Computed values

Calculations on CH3C(O)CHCCH2 on the Si-terminated PtSi(011) surface (axes b < a < c) with r2SCAN+rVV10//rev-vdW-DF2 (remark: the same calculation in rev-vdW-DF2 missed its lab check) yield a ΔE_ads (negative for stable adsorption) of -3.77 eV and an energy of formation from CH4(g), H2O(g) and H2(g) of 4.34 eV. With ωB97M-V without VV10//ωB97X-D3(BJ), we obtain for gaseous IrI4 (name: iridium tetraiodide) (remark: not checked against measurements) an α_iso (static, electronic) of 29.7 Å^3. With ωB97M-V//ωB97X-D3(BJ), we obtain for the gas-phase dissociative ionization e⁻ + MoF5(OH) → MoF5 + OH⁺ + 2 e⁻ (remark: not checked against measurements) a thermodynamic threshold energy at 0 K of 15.62 eV. With RPBE + a Boltzmann size-effect model, we obtain for L21 AlNi2Ta ((111) single crystal, in-plane transport perpendicular to [10-1], fully diffuse surface scattering (p = 0)) (remark: not checked against measurements; its bulk resistivity comes from a calculation that missed its lab check; the lattice has imaginary phonons at 295 K in one or more functionals) a 295 K resistivity of a 5 nm-thick film of 77.1 μΩ cm, a 295 K resistivity of a 10 nm-thick film of 69.0 μΩ cm and a 295 K resistivity of a 20 nm-thick film of 65.3 μΩ cm. With r2SCAN+rVV10, we obtain for CH4 adsorbed on a β-Si3N4(0001) surface terminated with 6.0 OH nm⁻² and 6.0 NH nm⁻² (molecular adsorption, coverage 0.67 nm⁻²) (remark: the surface is metastable, as it has a lower form) a surface preparation energy (distortion to the adsorption geometry) of 0.00 eV, an adsorbate deformation energy of 0.00 eV, an adsorbate-surface interaction energy E_int at the adsorbed geometry of -0.17 eV, a non-local van der Waals contribution to the adsorption energy of -0.12 eV, a zero-point vibrational energy difference upon adsorption of 0.04 eV and a largest harmonic wavenumber of the adsorbed species of 3153 cm-1. With transition-state theory on r2SCAN+rVV10, we obtain for one Ar atom in silicon oxycarbide (amorphous, 9 at% C, 0 at% H, model formula Si42C10O64) (remark: not checked against measurements; the glass is a bond-switching model; uncertain by an order of magnitude or more; a real film may be far more permeable; in some cells the top is approximate, as no saddle converged) a log10 of the permeability coefficient in mol/(m·s·Pa) at infinite dilution and 200 °C, median over 5 simulation cells of -23.9, a log10 of the permeability coefficient in mol/(m·s·Pa) at infinite dilution and 400 °C, median over 5 simulation cells of -21.0 and a log10 of the permeability coefficient in mol/(m·s·Pa) at infinite dilution and 900 °C, median over 5 simulation cells of -18.0. With PBE0-D3(BJ)//ωB97X-D3(BJ) (ωB97X-V for some structures), we obtain for the gas-phase reaction WCl5 + Si(NH2)4 → W(NHSi(NH2)3)Cl4 + HCl (second reactant: a molecular model of an amino group; surface modeled: silicon nitride) (remark: not checked against measurements; another of the model's groups binds in the highest saddle, which may lie too low; a far lower saddle may exist; strong spin-orbit coupling is left out) a transition-state enthalpy at 298 K (relative to the separated reactants, doublet path, step 1 of 2) of -24.1 kJ/mol. Calculations on tetrakis(ethylmethylamido)hafnium adsorbed on pristine Ru(0001) (1.01 nm² surface unit cell) with transition-state theory on rev-vdW-DF2//r2SCAN+rVV10 (remark: this method missed its lab check on desorption; crowded by its periodic images) yield an Arrhenius desorption activation energy of the intact molecule at 250 °C of 3.10 eV, a log10 of the rate constant for non-dissociative desorption in s⁻¹ at 150 °C of -13.2, a log10 of the rate constant for non-dissociative desorption in s⁻¹ at 250 °C of -6.1, a log10 of the rate constant for non-dissociative desorption in s⁻¹ at 350 °C of -1.3 and a log10 of the rate constant for non-dissociative desorption in s⁻¹ at 450 °C of 2.1. Calculations on perovskite SrTiO3 with 1 Zn and 2 Ta both substituting for Ti per 8 formula units (energetically preferred among sampled configurations, mechanically free, P1 structure) with r2SCAN+rVV10 (remark: not checked against measurements; its symmetry isn't settled) yield an average bond length dav of Zn of 2.046 Å, a d_min of Zn bonds of 2.040 Å, an ECoN(Zn) of 6, a largest zinc shift from the ideal position of 0.01 Å and a largest oxygen shift from the ideal position of 0.33 Å. Calculations on Si on Hf's site in a stack of amorphous HfO2 and amorphous SiO2 between TiN(001) electrodes with 1.7 more O per nm² (3.4 Å from the electrode's outer plane at interface 1 (with the amorphous HfO2), in the amorphous HfO2, at a site bonded to 1 N + 6 O, 8.6×10¹³ per cm²) with r²SCAN (remark: one site in one model; not checked against measurements) yield a formation energy ΔE_form at μe = electrode Fermi energy (reference phases: Si and HCP Hf) of 3.17 eV. With r²SCAN, we obtain for a Zn atom (neighbours O at 2.08, 2.13, 2.15 and 2.15 Å; H at 1.58 Å; nearest metal Zn at 2.73 Å; 1.58 Å from the defect) at an O vacancy holding one H (charge -1; as H on metal; the missing O was bonded to 1 In and 3 Zn; nearest metals In at 1.4 Å, Zn at 2.2 Å, Zn at 2.4 Å, Zn at 3.0 Å and In at 3.2 Å) in amorphous InGaZnO4 (remark: such values missed their lab check; a learned potential made the glass; metals trap two of the electrons, and in HSE06 such forms are almost never as stable as charge +1; includes a lasting rearrangement of the glass) a QCC C_Q for Zn-67 of -23.4 MHz and a quadrupole asymmetry parameter η of 0.82. With transition-state theory on optB88-vdW//r2SCAN+rVV10, we obtain for the reaction O-[C3H9Si]* + Hf(NMe2)4 → O-Hf(NMe2)3* + [C3H9Si]NMe2 (Hf(NMe2)4 = tetrakis(dimethylamido)hafnium) at a full inhibitor layer of (dimethylamino)trimethylsilane (bound by SiMe3(NMe2) + H* → SiC3H9* + C2H7N; 2.7 per nm²), less one molecule per cell, on amorphous MoO3 with 4.1 OH per nm² (a model of molybdenum's native oxide) (1.46 nm² cell, gas at 10 Pa) (remark: not checked against measurements; a structure isn't fully relaxed; from a constrained structure, not a true saddle; its electronic state is in doubt; may be too low, as electrons probably enter the slab's coarsely sampled conduction band; one patch of a glass that a learned potential made; with estimated vibrations) a common logarithm of the net per-site reaction rate in s⁻¹ at 150 °C, competition from other reactions ignored of -23.1, a common logarithm of the net per-site reaction rate in s⁻¹ at 250 °C, competition from other reactions ignored of -16.9 and a common logarithm of the net per-site reaction rate in s⁻¹ at 350 °C, competition from other reactions ignored of -14.6. With r2SCAN-D4//ωB97X-D3(BJ), we obtain for the gas-phase dissociative electron attachment e⁻ + dmae → (CH3)2NCH2CH2 + O⁻ (parent molecule: 2-dimethylaminoethoxyl radical) (remark: not checked against measurements) a thermodynamic threshold energy at 0 K of 2.72 eV. Calculations on strontium-doped Hf0.5Zr0.5O2 in the polar Pca2_1 phase, Sr on 3.12% of cation sites with compensating V_O on 1.56% of O sites (coherently strained (001) film, +2% biaxial, disorder represented by one Zr16Hf15SrO63 quasirandom cell, single ferroelectric domain, 1-axis long, 3-axis parallel to the fluorite-referenced polarization) with r²SCAN (remark: not checked against measurements) yield an elastic modulus C44 of 80 GPa, an elastic modulus C55 of 54 GPa and an elastic modulus C66 of 90 GPa. Calculations on the surface dissociation step SiF3I* + * → SiF2I* + F* on Ni/Si-terminated NiSi(111) with harmonic transition-state theory on RPBE//rev-vdW-DF2 (remark: only an estimate, as no saddle converged; the reactant is unbound in this method, so this means little) yield a log10 of the forward rate coefficient in s⁻¹ at 200 °C of 4.0, a log10 of the forward rate coefficient in s⁻¹ at 300 °C of 5.3 and a log10 of the forward rate coefficient in s⁻¹ at 400 °C of 6.3. Calculations on BH3 adsorbed on Co(0001) with rev-vdW-DF2 yield a ΔE_ZPE,ads of 0.04 eV, a net atoms-in-molecules (AIM) charge of the adsorbate of -0.38 e, a change in work function due to adsorption of one adsorbate per 0.85 nm² of -0.16 eV and a highest-frequency harmonic mode of the adsorbate of 2010 cm-1. With HSE06 on r2SCAN+rVV10 geometries, we obtain for wurtzite AlN containing 33.3 at.% gadolinium relative to total cations ((0001) film, biaxial strain ε = +2%, one Al32Gd16N48 quasirandom cell, lowest-lying unconstrained +P to −P path found, 48 f.u.) (remark: 4f levels left out) a theoretical bandgap (at the transition state) of 3.34 eV. Calculations on a Si dangling bond (backed by two Si and one Ge) with added H near the interface of HfO2/SiO2 on Si0.75Ge0.25(001) strained to Si (0.5 Å inside Si0.75Ge0.25 from interface 1, the top Si0.75Ge0.25 (001) surface capped by SiO2) with HISS (remark: one site in one model; a lower structure may be missing; the same calculation in HSE06 missed its lab check) yield a passivation reaction energy relative to H2 molecules, with the Fermi level at Si0.75Ge0.25 midgap (negative if exothermic) of -1.26 eV. With optB88-vdW//rev-vdW-DF2, we obtain for NH2NH adsorbed on Mo(110) precovered with 1.7 (CH3)3CN per nm² (1.75 nm² cell) (remark: the same calculation in rev-vdW-DF2 missed its lab check on clean surfaces) a formation energy referenced to gas-phase NH3 and H2 of -0.36 eV. With PBEsol, we obtain for Ir4 cluster on Ir(111) (unreacted with the surface) (remark: the same calculation in r2SCAN+rVV10 missed its lab check; a larger cell may hold a lower, longer shape) an energy of the heaped or upright form less the flat-lying form of 0.44 eV. Calculations on an isolated neutral F–W atom pair (lowest-energy state found, ratio of the interatomic potential to the unscreened nuclear repulsion) with scalar-relativistic r2SCAN (remark: not checked against measurements) yield a Coulomb screening factor for atoms 0.5 Å apart of 0.0504, a Coulomb screening factor for atoms 0.6 Å apart of 0.0328 and a Coulomb screening factor for atoms 0.7 Å apart of 0.0211. With r2SCAN+rVV10, we obtain for one H2O molecule on free-standing monolayer 1H-WSe2 with two Se vacancies, one in each face and as close as they can be (at the vdW adsorption minimum) (remark: the molecule can also react with the sheet) an out-of-plane distance of the mass center from the middle plane of the sheet of 3.63 Å, a COM-to-defect-center distance projected onto the sheet plane of 0.13 Å, an angle between the line from the molecule's O to the mean of its H and the normal that points away from the sheet of 117 degrees, a Bader charge q of the molecule of -0.05 e, a distance between the closest pair of molecule H and sheet W atoms of 3.15 Å and a longest O-H bond length in the molecule of 0.972 Å. With RPBE, we obtain for C54 Si2Ti in Fddd, #70 (lattice parameters ordered a < b < c) a cell parameter a of 4.8357 Å, a lattice parameter b of 8.3207 Å and a lattice parameter c of 8.6121 Å. Measurements on Si2Ti (Fddd) find a = 4.8, b = 8.268, c = 8.552 Å (diffraction, on the paper's own axes). Calculations on an ordered monolayer of the carboxylic acid C5H10O2 (R-COOH → RCOO* + H*, R = butyl, H* on a surface anion) on clean monoclinic HfO2(001) (2.53 × 10¹⁴ molecules/cm², 2 per cell) with r2SCAN+rVV10 on rev-vdW-DF2 geometries (remark: this kind of calculation missed its lab check; such changes were mostly too negative; includes a rearrangement of the surface) yield a surface-dipole contribution to the work function change on coating (vacuum-level step, no band bending) of -1.72 eV.